Calculated properties

ordered In0.4Ga0.4Al0.2As (I-4m2, #119)
functional: PET-OMAD-S (machine-learned potential)
stiffness matrix element C44: 38.88 GPa
isotropic Poisson ratio (VRH): 0.286
theoretical Vickers hardness (H_v, empirical model): 4.492 GPa
longitudinal acoustic velocity (polycrystalline average): 4.393 km/s
v_t (polycrystal): 2.404 km/s
Debye temperature from elastic constants: 273.4 K

TiMo2 (P-3m1, #164), (0001)-oriented surface, d_slab = 8.3 Å
functional: r²SCAN+rVV10+SOC
remark: doubtful: it includes the strain energy of another functional's geometry
γ_surf: 3.75 J m⁻²

Hf3S3Se2Te (P3m1, #156), Bi on the Te site (BiTe), substituted fraction x = 1/4
functional: HSE06+D3(BJ)
substitution energy: 1.55 eV

Mg4Pt2PdAu (R-3m), neutral Au-on-Pt antisite, 32-atom cell, from the pure elements
functional: r2SCAN
E_f: 0.59 eV

ordered Ba0.5Ca0.5Al2O4 (Pm, #6)
functional: HSE06
calculated band gap: 6.01 eV

InGa2B2P5 (R3m, #160), Ge on the P site (GeP) (site 5 of 5), substituted fraction x = 1/15
functional: optB88-vdW
calculated energy of the lowest unoccupied state relative to the highest occupied state: 0.000 eV

Ca2Ag4Zn3Al (C222), Ga substituting for Zn (8-fold site), 1 in 9
functional: PBEsol
remark: doubtful
density of states N(E) averaged over approximately E_F ± 0.4 eV: 0.407 states/eV per atom

ZrPd2P2 (P-3m1), neutral P-on-Pd antisite, 30-atom cell, from the pure elements
functional: r²SCAN+SOC
E_f: 2.02 eV

Pd8AuSn2 (C2/m, #12), (0 0 1)-oriented surface, d_slab = 12.1 Å
functional: r2SCAN
average nearest-neighbor distance: 2.703 Å
film thickness (nucleus to nucleus): 11.26 Å
separation of the closest pair of atoms: 2.668 Å

ordered RuGe0.125Si0.875 (P4/mmm, #123), neutral Si vacancy (VSi) (site 1 of 5), 32 atoms/cell
functional: optB88-vdW
density of states N(E) averaged over approximately E_F ± 0.4 eV: 0.300 states/eV per atom

Rb2K2HClBr2 (P2/m, #10)
functional: PET-OMat-S (machine-learned potential)
volume per atom: 36.2 Å^3/atom

beta-MoGe2 (I4/mmm, #139)
functional: r2SCAN
volume per atom: 15.0 Å^3/atom
measured: MoGe2 (Pnma): volume 15.65 Å³/atom (diffraction)

YTlP2Se6 (P2_1, #4), neutral P-on-Se antisite (PSe) (site 6 of 6), 40-atom supercell, elemental reference states
functional: r²SCAN+SOC
remark: doubtful: it includes the strain energy of another functional's geometry
E_f: 2.08 eV

SrAuAs (I4_1md, #109), (1 1 0)-oriented surface, d_slab = 7.7 Å
functional: r2SCAN
CBM depth below vacuum: 3.38 eV

Mg2Pb5S7 (C2/m, #12), neutral S-on-Pb antisite (SPb) (site 2 of 3), 42-atom supercell, elemental reference states
functional: r2SCAN
E_f: 3.02 eV

PdAg2GaF6 (P-1, #2)
functional: SevenNet-l3i5 (machine-learned potential)
remark: without LO-TO splitting
top zone-centre optical mode: 479 cm-1